Computed values

| Formula | Symmetry | System | lab value | Functional | Remark | Result |
|---|---|---|---|---|---|---|
| B2SbAs | P-4m2 | Ge substituting for Sb, 1 in 8 | - | GGA-PBE | - | lattice constant a 3.545 Å; c lattice constant 5.045 Å; average of the 4 shortest interatomic distances from the doping site 2.112 Å; change in average atomic volume -1.784 % |
| Sn₂AsP | P4/mmm | - | - | SevenNet-0 (machine-learned potential) | - | volume per atom 23.1 Å³/atom |
| AlN | - | O_N defect, site fraction 1/18 | undoped AlN (adamantine, P63mc): band gap 6.2 eV (300 K) | PBE+D4 | - | calculated maximum gap around the Fermi energy 3.711 eV; calculated HOMO-LUMO gap 0.000 eV |
| MgZnO2 | R-3m | (10-10) surface, 5.2 Å film | MgZnO2 (alloy, P63mc): band gap 4.5 eV (film) | PBE0@PBE | - | calculated minimum direct energy gap 3.045 eV |
| SrCd | Pm-3m | (110) surface, 14.0 Å film | - | r²SCAN | - | DOS within ~0.2 eV of E_F 0.696 states/eV per atom |
| ZrTiSn₂ | Pmn2₁ | Pb_Sn defect (10-fold site), site fraction 1/16 | - | r²SCAN | - | lattice constant a 4.244 Å; unit cell dimension b 7.280 Å; c lattice constant 5.622 Å; average of the 10 shortest interatomic distances from the doping site 3.061 Å; change in average atomic volume 0.477 % |
| CoNi3O4 | P2/m | Cu substituting for Co, 1 in 4 | - | GGA-PBEsol | - | net spin magnetisation per cell 2.001 Bohr magnetons; highest spin magnetic moment among all atomic sites 2.291 Bohr magnetons |
| HfZr3N4 | Cmmm | - | - | GGA-PBE | - | volume per atom 12.0 Å³/atom |
| Ga₄SbAs₂P | P4̄2m | - | - | PET-OMat-S (machine-learned potential) | - | Hill shear modulus 37.40 GPa; E_VRH 92.20 GPa; highest Γ-point phonon frequency of the simulation cell 306.8 cm^-1; ΔE_mix vs. P4̄3m Ga₄As₃P and P4̄3m Ga₄Sb₃P 18.72 meV/atom |
| TiRuNiAl | P4mm | (110) surface, 8.7 Å film | - | GGA-PBEsol | doubtful: it includes the strain energy of another functional's geometry | specific surface energy 2.12 J/m2 |
| Hf₂ZrTiS₈ | P2/m | 2D slab, 1 monolayer | - | r²SCAN+rVV10 | doubtful: it includes the strain energy of another functional's geometry | ΔE_f -1.72 eV atom⁻¹ |
| SnPtSe4 | C2/m | sheet, 2 layers | - | rSCAN | - | ionisation energy 5.70 eV |